crystal & symmetry & system & experiment & functional & remark & result \\
\hline
La2ScFeO6 & Pm & - & - & WC & - & net magnetic moment 0.43 μB/atom \\
MnPtAgAl & No. 216 & - & - & PBEsol & - & net magnetic moment 0.97 μB/atom \\
SnPtS4 & C2/m & -1% biaxial strain in the (100) plane & - & LDA & - & volume 19.6 Å³/atom \\
NiCu$_{2}$Al & No. 10 & - & - & LDA & - & density of states within about 0.2 eV of the Fermi level 0.446 states/eV per atom; mean Fermi velocity 5.406 10⁵ m/s \\
Y2Sc4AlN7 & R3m & - & - & PBEsol & doubtful: it includes the strain energy of another functional's geometry & formation energy -2.07 eV/atom \\
Tm$_{2}$Fe$_{2}$CoPb$_{5}$ & No. 72 & - & - & PBE & - & formation energy 0.15 eV/atom \\
ordered AgI$_{0.5}$Br$_{0.5}$ & No. 38 & - & - & HSE06@PBE & - & calculated smallest direct gap 2.153 eV \\
NbSe2 & - & sheet, +1% uniaxial strain in its plane, at right angles to a shortest lattice vector & - & PW91 & - & density of states within about 0.2 eV of the Fermi level 0.921 states/eV per atom \\
ordered CdS$_{0.5}$Se$_{0.5}$ & No. 166 & - & - & MACE-MPA-0 (machine-learned potential) & - & bulk modulus 64 GPa \\
CuZn$_{3}$O$_{4}$ & No. 12 & - & - & PBEsol & doubtful: it includes the strain energy of another functional's geometry & formation energy -1.19 eV/atom \\
HfZr$_{2}$NbO$_{8}$ & No. 115 & at 8 GPa & - & PBEsol & - & change in volume -3.574 % \\
Sr$_{3}$ZrHf$_{2}$O$_{9}$ & No. 123 & - & - & LDA & - & density 6.983 g/cm³; mean distance to the nearest neighbour 2.203 Å; lattice constant a 4.077 Å; lattice constant c 12.23 Å; mean distance from the Sr site to its 12 nearest neighbours 2.883 Å \\
ordered Sn$_{0.75}$Ge$_{0.25}$ & No. 12 & - & - & r2SCAN & - & density of states within about 0.2 eV of the Fermi level 0.412 states/eV per atom \\
manganese metagermanate ilmenite & - & - & a = 5.015, c = 14.331 Å (ilmenite); MnGeO3 (orthopyroxene (enstatite type), Pbca): density = 4.777 g/cm³ (X-ray lattice constants) & PBEsol & - & lattice constant a 5.010 Å; lattice constant c 14.31 Å; density 5.621 g/cm³; mean distance to the nearest neighbour 1.919 Å; shortest distance from Ge to its first shell of neighbours 1.883 Å; longest distance from Ge to its first shell of neighbours 1.952 Å \\
antifluorite dicalcium silicide & - & - & - & SevenNet-l3i5 (machine-learned potential) & - & bulk modulus 35 GPa \\
Hf$_{3}$SnO$_{8}$ & No. 115 & - & - & PBE0 & - & calculated band gap 4.61 eV \\
α-tellurium dioxide & - & -3.6% uniaxial deformation along [110] & unstrained TeO2 (P41212): optical gap = 3.5 eV & GW (G₀W₀@PBE) & - & calculated band gap 3.72 eV \\
MgBi$_{2}$SnO$_{6}$ & No. 146 & - & - & MACE-MPA-0 (machine-learned potential) & - & formation energy -1.80 eV/atom \\
4H-germanium & No. 194 & - & - & r2SCAN & - & calculated band gap 0.26 eV \\
C15 CaAl$_{2}$ & No. 227 & - & - & PBE+D4 & - & lowest optical phonon at the zone centre (negative if imaginary) 180.7 cm⁻¹ \\
ZrSiC2 & P63mc & - & - & r2SCAN & - & calculated band gap 1.00 eV \\
layered perovskite strontium pyroniobate & No. 36 & - & volume = 13.58 Å³/atom (diffraction) & PBEsol & - & volume 13.7 Å³/atom \\
ordered InTe$_{0.5}$S$_{0.5}$ & No. 166 & - & - & PBEsol & - & density of states within about 0.2 eV of the Fermi level 0.495 states/eV per atom; mean Fermi velocity 7.100 10⁵ m/s \\
FePt2Ni & Pmmm & - & - & PBEsol & - & formation energy -0.18 eV/atom \\